Simulation summary

Crystal & Symmetry & Theory & net spin moment [Bohr magnetons per atom] & expt. \\
\hline
tetragonal UPTe & #139 & GGA-PBE & 0.00 & saturation moment per atom = 0.4567 μB (5 K, spontaneous moment from easy-axis magnetisation) \\
α-cristobalite GeO₂ & #92 & GGA-PBE & 0.00 & - \\
tetragonal NaEuIr₄P₄ & #123 & r²SCAN & 0.70 & - \\
double perovskite Cs₂AgGaBr₆ & - & HSEsol & 0.00 & - \\
orthorhombic K₂RuNbO₆ & #74 & GGA-PBEsol & 0.00 & - \\
tetragonal Zr₄MoSi₃ & #140 & r²SCAN & 0.00 & - \\
ScAl2Si & P4/nmm & GGA-PBE & 0.00 & - \\
triclinic AuRuF₆ & #2 & r²SCAN & 0.00 & - \\
marcasite-type NiSb₂ & - & GGA-PBE & 0.00 & - \\
hexagonal Ta₂Ir & #194 & r²SCAN & 0.00 & - \\
hexagonal SrRh₂Cu₃ & #191 & r²SCAN & 0.00 & - \\
monoclinic ZnAl₂Sb₂Te & #8 & HSEsol & 0.00 & - \\
Ti3W2O11Cl2 & P1 & r2SCAN+rVV10 & 0.00 & - \\
monoclinic Y₂Te₃ & #11 & r2SCAN+rVV10 & 0.00 & - \\
hexagonal FeBr₃ & #193 & r2SCAN+rVV10 & 0.00 & - \\
Ta2CrRh & Fm-3m & r²SCAN & 0.00 & - \\